Relaxed structures from a DFT study of interstitial Cl in ZnSe (F-43m)

They can include metastable forms and reference structures, such as a clean host or a free molecule. Learned potentials proposed many of the starting structures, and made any amorphous part.

A periodic cell (ClSe27Zn27, atomic moments summing to 0.8 μB), relaxed in r2SCAN with forces of up to 0.10 eV/Å left:
55
Lattice="-8.4998 0 8.4998 0 8.4998 8.4998 -8.4998 8.4998 0" pbc="T T T"
Zn -2.876 2.873 0.02
Zn -0.158 0.174 0.163
Zn -2.774 0.172 2.781
Zn -2.855 5.675 2.847
Zn -5.676 2.837 2.869
Zn -0.01 2.893 2.894
Zn -5.695 8.492 2.854
Se -4.272 4.249 4.27
Se -7.106 7.051 4.252
Se -9.908 9.943 4.293
Zn -8.481 2.784 5.697
Zn -2.874 2.841 5.676
Zn -5.694 5.666 5.69
Zn -8.509 8.475 5.672
Zn -2.861 8.493 5.691
Zn -5.667 11.338 5.672
Zn -8.509 14.18 5.716
Zn -6.104 0.287 6.102
Se -7.101 4.224 7.1
Se -9.94 7.039 7.059
Se -4.252 7.048 7.107
Se -12.755 9.903 7.116
Se -7.077 9.883 7.077
Se -9.918 12.693 7.085
Zn -5.703 2.789 8.488
Zn -8.519 5.663 8.509
Zn -11.362 8.44 8.498
Zn -5.674 8.476 8.505
Zn -8.504 11.284 8.501
Zn -11.327 14.117 8.498
Zn -5.714 14.171 8.496
Se -12.729 12.59 9.823
Se -9.936 4.254 9.942
Se -7.066 7.04 9.932
Se -12.791 7.06 9.928
Se -9.902 9.824 9.897
Se -4.288 9.935 9.913
Se -7.083 12.69 9.916
Se -9.894 15.553 9.903
Se -15.607 9.954 9.987
Zn -14.124 14.058 11.23
Zn -11.314 11.257 11.307
Zn -8.495 14.113 11.326
Zn -8.508 8.439 11.352
Se -12.022 15.059 12.006
Se -7.111 9.889 12.749
Se -9.819 12.581 12.724
Se -9.936 7.062 12.786
Se -12.763 9.893 12.76
Se -15.578 12.77 12.769
Cl -13.789 15.353 13.911
Zn -11.229 14.043 14.118
Se -9.978 9.947 15.603
Se -12.75 12.743 15.593
Se -15.898 15.596 15.894
